Simulation summary

Calculations on tetragonal ordered Rb$_{0.75}$Na$_{0.25}$O$_3$ [I$\bar{4}$2m] with SevenNet-l3i5 (machine-learned potential) yield a compression modulus of 15 GPa. With PBEsol, we obtain for Mn substituting for Fe in LiFeP [P4/nmm] (1 in 8) a unit-cell parameter a of 3.650 Å, a c-axis lattice parameter of 5.912 Å, an average nearest-neighbor distance at the 4-coordinate dopant site of 2.241 Å and a volume change per atom of 0.220 %. Calculations on a nanosheet of rhombohedral GaInSeTe [R3m] (1 ML) with PBE+D3(BJ) (remark: doubtful) yield an IP of 4.89 eV. Calculations on orthorhombic SbP [Aem2] with PBE+D3(BJ) yield a formation energy per atom of 0.21 eV/atom. Calculations on trigonal Mo$_2$Nb (10$\bar{1}$0) [P$\bar{3}$m1] (13.1-Å-thick slab) with PBE (remark: doubtful: the cells may differ in a second way, such as a distortion that only some of them made, so their differences needn't come from the stated change) yield a near-Fermi-level density of states (DOS, window half-width ≈ 0.2 eV) of 0.901 states/eV per atom. With r2SCAN, we obtain for tetragonal SnSi$_2$CGe$_2$ (1 0 0) [I$\bar{4}$m2] (7.3-Å-thick slab) (remark: doubtful: it includes the strain energy of another functional's geometry) an E$_{surf}$ of 0.55 J/m^2. With AM05, we obtain for triclinic PbLi$_3$NaO$_4$ [P$\bar{1}$] (remark: doubtful) a hole effective mass m$_h$* harmonically averaged over directions of 2.183 m_e. With LDA, we obtain for hexagonal WHfN$_2$ (11$\bar{2}$0) [P$\bar{6}$m2] (7.3-Å-thick slab) a near-Fermi-level density of states (DOS, window half-width ≈ 0.2 eV) of 0.549 states/eV per atom. With rVV10, we obtain for a sheet of MgCdI4 [C2/m] (4 layers) an IP of 6.28 eV. Calculations on the (001) surface of Pd4Se [P-421c] (11.3 Å film) with PBEsol yield a vacuum work function of 4.82 eV. With HSE06@PBE, we obtain for alpha-LiSiNO (1 0 0) (7.8-Å-thick slab) an IP of 7.01 eV. Calculations on beta-Ge$_3$N$_4$ (0001) (4.7-Å-thick slab) with PBEsol yield an IP of 6.17 eV. Calculations on trigonal Al$_3$CuPt (11$\bar{2}$0) [P3m1] (6.4-Å-thick slab) with PBE yield an E$_{surf}$ of 1.19 J/m^2. Calculations on monoclinic MoP$_4$ (0 0 1) [C2/c] (10.8-Å-thick slab) with PBEsol yield a vacuum work function of 4.90 eV. Calculations on trigonal Zn$_2$ZrCu$_3$ [P$\bar{3}$m1] with PBEsol yield a near-Fermi-level density of states (DOS, window half-width ≈ 0.4 eV) of 0.543 states/eV per atom. Calculations on tetragonal Ni$_5$FeCoMn [P4/mmm] with MEAM (force field) yield a Hill-averaged shear modulus G$_H$ of 75.38 GPa, a Young's modulus E in the Hill approximation of 198.4 GPa, an elastic stiffness coefficient c$_{11}$ of 241.4 GPa, an elastic stiffness coefficient c$_{12}$ of 155.2 GPa, an elastic stiffness coefficient c$_{13}$ of 143.6 GPa and an elastic stiffness coefficient c$_{33}$ of 253.7 GPa. With LDA, we obtain for B substituting for C (site 4 of 4) in SnSi5C4Ge2 [P3m1] (1 in 12) (remark: doubtful: it includes the strain energy of another functional's geometry) a substitutional energy of -0.61 eV. With PBEsol, we obtain for a nanosheet of rhombohedral Sb$_2$Se$_2$Te [R3m] (2-layer slab) a calculated E$_{gap}$ of 0.33 eV. With SCAN, we obtain for orthorhombic AlBPN [Pmc2$_1$] (remark: doubtful: it includes the strain energy of another functional's geometry) a formation energy per atom of -0.70 eV/atom. Calculations on rhombohedral ordered CdS$_{0.5}$Se$_{0.5}$ (11$\bar{2}$0) [R3m] (8.4-Å-thick slab) with HSE06@PBE yield a calculated E$_{gap}$ of 2.37 eV. With PET-OMat-S (machine-learned potential), we obtain for orthorhombic Fe$_3$CdO$_4$ [Fmmm] (remark: not the ground state) a highest Gamma-point phonon wavenumber of the calculated cell of 596.2 cm^-1 and a formation energy referenced to the P42/mmc phases of FeO and CdO of -11.08 meV atom⁻¹. Calculations on a neutral sulfur monovacancy (V$_{\mathrm{S}}$) in a sheet of Ga$_6$Te$_3$SeS$_2$ (36-atom supercell) with PBEsol yield a thickness between the outermost atoms of 5.103 Å, a mean outward displacement of first-shell atoms from the defect site of -0.188 Å and a maximum displacement of a host atom from its unrelaxed position of 0.213 Å. With PBE, we obtain for Ga substituting for Si (site 4 of 4) in Ir2PtNiSi4 [Pm] (12.5% Ga) a near-Fermi-level density of states (DOS, window half-width ≈ 0.4 eV) of 0.263 states/eV per atom. With rev-vdW-DF2, we obtain for a cobalt atom occupying a nickel lattice site (Co$_{\mathrm{Ni}}$) in monoclinic NiTe$_2$ [C2/m] (-0.75% (10$\bar{1}$0) epitaxial strain, dopant fraction 1/8) a near-Fermi-level density of states (DOS, window half-width ≈ 0.4 eV) of 0.516 states/eV per atom. With LDA, we obtain for orthorhombic ZnMg$_2$O$_3$ (0 0 1) [Immm] (9.1-Å-thick slab) an IP of 4.57 eV. With PBE, we obtain for a nanosheet of MoTe$_2$ a unit-cell parameter a of 3.553 Å, a mean NN distance of 2.735 Å, a thickness between the outermost atoms of 3.620 Å and an average distance from Te to its 3 nearest neighbors of 2.735 Å. With r2SCAN, we obtain for a carbon atom occupying a nitrogen lattice site (C$_{\mathrm{N}}$) in cubic Ga$_4$PN$_3$ [P$\bar{4}$3m] (1/12 substitution) a substitutional energy of 2.73 eV. Calculations on trigonal ordered Mg$_{0.5}$Cd$_{0.5}$Se (11$\bar{2}$0) [P3m1] (6.5-Å-thick slab) with PBE yield a CBM depth below vacuum of 3.80 eV. With PBE, we obtain for a mercury atom occupying a gallium lattice site (Hg$_{\mathrm{Ga}}$) (site 2 of 5) in trigonal ordered Ga$_{0.625}$Al$_{0.375}$N [P3m1] (1/15 substitution) a unit-cell parameter a of 3.196 Å, a c-axis lattice parameter of 20.87 Å, an average nearest-neighbor distance at the 4-coordinate dopant site of 2.232 Å and a volume change per atom of 1.701 %. Calculations on a tin atom occupying a gallium lattice site (Sn$_{\mathrm{Ga}}$) (next to 1 Ga and 3 Se) in trigonal Ga$_3$InTeSe$_3$ [P3m1] (1/12 substitution) with LDA yield a calculated electronic gap between occupied and empty levels of 0.000 eV. With PET-OMat-S (machine-learned potential), we obtain for an yttrium atom occupying a magnesium lattice site (Y$_{\mathrm{Mg}}$) in trigonal ordered Mg$_{0.25}$Zn$_{0.75}$O [P3m1] (1/4 substitution) a substitutional energy of -0.63 eV. Calculations on hexagonal ZnTe [P6$_3$mc] with PBEsol yield a calculated largest E$_g$ near the Fermi energy of 1.311 eV and a calculated electronic gap between occupied and empty levels of 1.311 eV. Experimentally, ZnTe (P63mc) has a band gap of 2.3 eV (nanostructure, micro-photoluminescence of single nanowires at room temperature).